Calculated properties

| compound | symmetry | case | method | remark | result | measured |
|---|---|---|---|---|---|---|
| hexagonal Mn₂PAs | P6̄m2 | - | DFT (LDA) | - | calculated bandgap energy 0.00 eV | - |
| face-centered cubic niobium | - | - | DFT (r2SCAN) | - | N(E) within ~0.2 eV of EF 1.359 states/eV per atom; mean carrier speed at the Fermi energy 5.256 10⁵ m/s | - |
| ZrS2 | - | sheet, +1.5% biaxial strain in its plane | GFN1-xTB (tight binding) | - | lowest zone-centre optic mode frequency (negative when imaginary) 151.2 cm⁻¹ | - |
| rock salt tantalum carbide | Fm3̄m | - | DFT-PBE | - | lattice parameter a 4.477 Å; volumetric mass density 14.28 g/cm3; average nearest-neighbor distance ⟨dNN⟩ 2.239 Å | a = 4.445 Å (X-ray diffraction), density 14.7 g/cm³ (ceramic, bulk density) |
| monoclinic W₂Mo₂Ru₃Rh | Pm | under uniaxial strain of -3.6% in the [100] direction | DFT-PBEsol | - | atomic volume 14.3 Å3/atom | - |
| Sc3AlN4 | P4/mmm | - | DFT-PBE | without LO-TO splitting | ω_max(Γ) 731 cm⁻¹ | - |
| W2TiVO8 | Cm | - | MACE-MPA-0 (machine-learned potential) | - | atomic volume 12.9 Å3/atom | - |
| orthorhombic LaCoAl₂ | Cmmm | (001) in-plane biaxial strain of +2% | DFT-PBE | - | atomic volume 20.5 Å3/atom | - |
| tetragonal HfSnS₄ | I4₁/a | - | DFT-PBE | - | volumetric mass density 5.532 g/cm3; average nearest-neighbor distance ⟨dNN⟩ 2.499 Å; lattice parameter a 6.203 Å; unit cell dimension c 13.27 Å; smallest separation between any tin atom and another atom 2.480 Å | - |
| cubic LaIn₃ | Pm3̄m | - | rev-vdW-DF2 | - | isotropic aggregate VP 3.510 km s⁻¹; shear sound speed (polycrystalline) 1.974 km s⁻¹; θD^el 217.1 K | Debye temperature 170 K (AuCu3 type, calorimetric, specific heat) |
| monoclinic Na₆SnWO₈ | P2 | (001) in-plane biaxial strain of +2.4% | PBE0@PBE | - | calculated bandgap energy 5.02 eV | - |
| Sr2TiRuO6 | P4/mmm | +1.6% biaxial strain in the (001) plane | DFT (r2SCAN) | - | N(E) within ~0.2 eV of EF 0.149 states/eV per atom | - |